First-principles data

CHf2Sn (R-3m, #166), V_C^× defect, 28-atom cell, from the pure elements by r2SCAN+SOC (remark: doubtful: it includes the strain energy of another functional's geometry) => formation enthalpy 3.30 eV
ordered GaTe0.5Se0.5 (C2/m, #12), freestanding sheet, 1 layer by HSE06+D3(BJ) => calculated minimum direct energy gap 2.396 eV; vs expt.: GaTe0.5Se0.5 (alloy, monoclinic, C2/m): band gap 1.8 eV (nanostructure, photoluminescence)
BaBiLi (P4/nmm, #129), V_Li^× defect, 24-atom cell, from the pure elements by vdW-DF (remark: doubtful: it includes the strain energy of another functional's geometry) => formation enthalpy 1.16 eV
B4La2Rh5 (Fmmm, #69) by PET-OMAD-S (machine-learned potential) => formation energy -0.70 eV per atom
B4Fe2Mn3W (Amm2, #38) by PBEsol+SOC => D(E) averaged from about 0.4 eV below to about 0.4 eV above E_F 0.696 states/eV per atom, largest local magnetic moment (spin contribution) 2.121 μB, largest orbital moment magnitude on any atom 0.047 μB, mixing enthalpy with respect to P4/mbm Mn2FeB2 and P4/mbm W2FeB2 5.366 meV/atom
Pd3S2 (R32), (0001) surface, 10.3 Å film by DFT-PBEsol => calculated E_g 0.00 eV
NiScZn4 (Pmma, #51), La_Sc defect, 1 in 4 by N12 => D(E) averaged from about 0.4 eV below to about 0.4 eV above E_F 0.533 states/eV per atom
BiTaO4 (bismuth tantalate) (Cm, #8), (0 1 0) surface, 3.9 Å film by hybrid DFT (HSE06) => E_vac − E_CBM 2.90 eV
YbGa (Pm-3m), (110) surface, 12.4 Å film by hybrid DFT (HSE06) (remark: doubtful: it includes the strain energy of another functional's geometry) => surface energy γ 0.83 J/m2
NbSe8TaW2 (P3m1, #156), V_W^× defect (site 1 of 2), 36-atom cell by DFT-PBEsol => D(E) averaged from about 0.4 eV below to about 0.4 eV above E_F 0.617 states/eV per atom
LiW31 (Fm-3m) by mBEEF => D(E) averaged from about 0.4 eV below to about 0.4 eV above E_F 0.436 states/eV per atom
Si2TaZr2 (P4/mbm, #127) by DFT-PBEsol => cell volume per atom 17.2 Å³ per atom